Computed values

## cubic antiperovskite MgCNi3
PBEsol results
volume: 10.7 Å³ per atom

## IrPtGeSi (No. 6)
SevenNet-l3i5 (machine-learned potential) results
volume: 15.8 Å³ per atom

## Zn6S5Te (No. 156)
Stillinger-Weber (force field) results
volume: 21.5 Å³ per atom

## stishovite (SiO2) (P42/mnm), at 2 GPa
PET-OMat-S (machine-learned potential) results
volume: 8.0 Å³ per atom
measured: SiO2 (P42/mnm) at ambient pressure: volume = 7.75 Å³/atom (diffraction)

## InSc2Y2N5 (No. 8)
PET-OMat-S (machine-learned potential) results
volume: 13.2 Å³ per atom

## InGa2P2As (P3m1)
PET-OMat-S (machine-learned potential) results
volume: 23.7 Å³ per atom

## AuC6 (No. 191), at 3 GPa
PBEsol results
volume: 11.2 Å³ per atom

## wurtzite HgSe (No. 186)
PBE+D3(BJ) results
volume: 29.9 Å³ per atom
measured: HgSe (F-43m): volume = 28.15 Å³/atom (diffraction)

## LiScF4 (No. 166)
PBE results
volume: 11.5 Å³ per atom

## RbCdSb (P4/nmm), -1.2% biaxial strain in the (001) plane
PBEsol results
volume: 32.5 Å³ per atom

## ZrSc2As2Se2 (No. 47), +3% biaxial strain in the (010) plane
PET-OMat-S (machine-learned potential) results
volume: 24.0 Å³ per atom

## Cu (Fm-3m)
LDA results
volume: 10.8 Å³ per atom
measured: volume = 11.49 Å³/atom (180 K, diffraction)

## LaB2C2 (No. 127), -1% biaxial strain in the (001) plane
PET-OMat-S (machine-learned potential) results
volume: 11.4 Å³ per atom
measured: unstrained LaB2C2 (P4/mbm): volume = 11.55 Å³/atom (diffraction)

## RuZrVN3 (No. 174)
PET-OMat-S (machine-learned potential) results
volume: 10.8 Å³ per atom

## ZrHf3N2 (No. 38), -1% biaxial strain in the (001) plane
PBE results
volume: 15.5 Å³ per atom

## Eu2Ru3Ga5 (Ibam)
PBE+U results
volume: 19.2 Å³ per atom